At the DFT (PBE) level, Cl substituting for O in rhombohedral potassium metaniobate (R3m, No. 160) (16.7% Cl) shows a lattice constant c of 7.271 Å, a mean distance from the doped site to its nearest neighbour of 2.569 Å and a change in volume per atom of 9.099 %. In the lab, LiRuF6 (R-3) shows a = 5.074, c = 13.524 Å (299 K, synchrotron powder XRD). According to DFT (PBE), rhombohedral LiRuF₆ (R3̄, No. 148) has a lattice constant c of 13.63 Å. At the DFT (PBEsol) level, N substituting for O in quartz (silicon(IV) oxide) (P3₂21, No. 154) (16.7% N) shows a lattice constant c of 5.476 Å, a mean distance from the doped site to its 2 nearest neighbours of 1.704 Å and a change in volume per atom of 2.353 %. At the DFT (PBEsol) level, P substituting for Ge (next to 4 Si) in SnSi4Ge5 (Cm) (1 in 15) shows a lattice constant c of 4.012 Å, a mean distance from the doped site to its 4 nearest neighbours of 2.355 Å and a change in volume per atom of -0.890 %. According to DFT (PBE), Ga substituting for Si in hexagonal NbSiC₂ (P6₃mc, No. 186) (25% Ga) (remark: doubtful) has a lattice constant c of 10.95 Å, a mean distance from the doped site to its 4 nearest neighbours of 2.032 Å and a change in volume per atom of 2.442 %. According to DFT (PBEsol), CdSnSb2 (I-42d) (under +0.75% of biaxial strain in the (001) plane) (remark: doubtful) has a lattice constant c of 12.85 Å. At the PBE+D3(BJ) level, O substituting for N in hexagonal GaBNP (P6̄m2, No. 187) (11.1% O) (remark: doubtful) shows a lattice constant c of 6.473 Å and a change in volume per atom of -2.849 %. At the rev-vdW-DF2 level, Br substituting for Te (next to 3 Zr) in trigonal ZrTaTe₄ (P3̄m1, No. 164) (25% Br) (remark: doubtful) shows a lattice constant c of 13.70 Å. According to rev-vdW-DF2, Pb2ZnO3 (P4mm) (remark: doubtful) has a lattice constant c of 13.41 Å. At the DFT (PBEsol) level, monoclinic Ba₄CdSnAs₄ (Cm, No. 8) (remark: doubtful) shows a lattice constant c of 7.268 Å. At the DFT (PBEsol) level, Cl substituting for O (next to 2 Pb) in K2NiF4-type barium orthoplumbate (5% Cl) shows a lattice constant c of 13.31 Å, a mean distance from the doped site to its 2 nearest neighbours of 2.565 Å and a change in volume per atom of 5.225 %. According to DFT (PBEsol), MgZnGe2O4 (Pm) (remark: doubtful) has a lattice constant c of 6.742 Å. According to DFT (PBEsol), Ga substituting for Cd in rhombohedral CdSnF₆ (R3̄, No. 148) (1 in 4) (remark: doubtful) has a lattice constant c of 14.64 Å and a mean distance from the doped site to its 6 nearest neighbours of 1.946 Å. At the DFT (PBEsol) level, F substituting for O in tetragonal BaO2 (I4/mmm) (25% F) (remark: doubtful) shows a lattice constant c of 7.262 Å. In the lab, unstrained BaTiO3 (tetragonal perovskite, P4mm) shows a = 3.99, c = 4.03 Å (298 K, diffraction). At the DFT (PBE) level, tetragonal BaTiO₃ (barium metatitanate) (P4mm, No. 99) (under -2.4% of biaxial strain in the (001) plane) (remark: doubtful) shows a lattice constant c of 4.489 Å. According to DFT (PBEsol), F substituting for O (next to 2 Mn) in tetragonal Ba₂MnFeO₆ (P4/mmm, No. 123) (16.7% F) has a lattice constant c of 7.820 Å, a mean distance from the doped site to its 2 nearest neighbours of 2.016 Å and a change in volume per atom of 3.986 %. At the rev-vdW-DF2 level, rhombohedral PbSiSe₃ (R3m, No. 160) (remark: doubtful) shows a lattice constant c of 32.62 Å. As measured, KO4I (I41/a) has a = 5.734, c = 12.655 Å (tetragonal). According to DFT (PBE), tetragonal scheelite KO₄I (remark: doubtful) has a lattice constant c of 13.06 Å. At the DFT (PBEsol) level, triclinic SnSSe (P1, No. 1) (remark: doubtful) shows a lattice constant c of 8.198 Å. At the DFT (PBEsol) level, Al substituting for Zn in rhombohedral CdZnAsI (R3m, No. 160) (1 in 7) (remark: doubtful) shows a lattice constant c of 21.32 Å. According to DFT (PBEsol), orthorhombic Ga₂AlAs₃ (Imm2, No. 44) (under +0.75% of biaxial strain in the (001) plane) (remark: doubtful) has a lattice constant c of 5.615 Å. At the DFT (PBEsol) level, As substituting for Si (site 1 of 5) in rhombohedral ordered Ge₀.₃₇₅Si₀.₆₂₅ (R3m, No. 160) (1 in 20) (remark: doubtful) shows a lattice constant c of 38.18 Å. According to DFT (PBEsol), trigonal InAl₄GaAs₆ (P3m1, No. 156) (remark: doubtful) has a lattice constant c of 20.02 Å. According to DFT (PBE), Cu substituting for Cd (3-fold site) in Cd2AsCl (P3m1) (under -1.2% of biaxial strain in the (0001) plane (on the ordered crystal's own axes), 25% Cu) (remark: doubtful) has a lattice constant c of 7.149 Å and a change in volume per atom of -0.295 %. Experiment gives LiAuF6 (R-3) a = 4.995, c = 13.704 Å. At the r2SCAN meta-GGA level, rhombohedral LiAuF₆ (lithium hexafluoroaurate) (R3̄, No. 148) shows a lattice constant c of 13.64 Å. According to r2SCAN meta-GGA, N substituting for O (next to 1 Cr and 2 Nb) in CrNbO4 (I-4m2) (25% N) has a lattice constant c of 9.691 Å, a mean distance from the doped site to its 3 nearest neighbours of 1.955 Å and a change in volume per atom of 0.709 %. At the DFT (PBEsol) level, S substituting for Cl in rhombohedral LiCl (lithium chloride) (R3̄m, No. 166) (under +1% of biaxial strain in the (111) plane, 12.5% S) (remark: doubtful) shows a lattice constant c of 8.649 Å and a change in volume per atom of -0.888 %. At the DFT (PBEsol) level, Hg substituting for Al in ScZnAlO4 (R3m) (1 in 4) (remark: doubtful) shows a lattice constant c of 25.33 Å. According to r2SCAN meta-GGA, P substituting for Ge in tetragonal ordered Si₁.₅Ge₀.₅C (I4̄m2, No. 119) (1 in 5) (remark: doubtful) has a lattice constant c of 14.41 Å. At the DFT (PBEsol) level, Hf substituting for Ti in macedonite (lead(II) titanate) (1 in 6) (remark: doubtful) shows a lattice constant c of 4.154 Å. When LiOH (P4/nmm) is measured, a = 3.55, c = 4.33 Å (PH4I type (B10)). At the r2SCAN+D3(BJ) level, tetragonal LiOH (anhydrous lithium hydroxide) (P4/nmm, No. 129) (remark: doubtful) shows a lattice constant c of 4.115 Å. At the DFT (PBE) level, Bi substituting for Sn (10-fold site) in rhombohedral PtAuSn₄ (R3̄m, No. 166) (1 in 16) (remark: doubtful) shows a lattice constant c of 23.42 Å.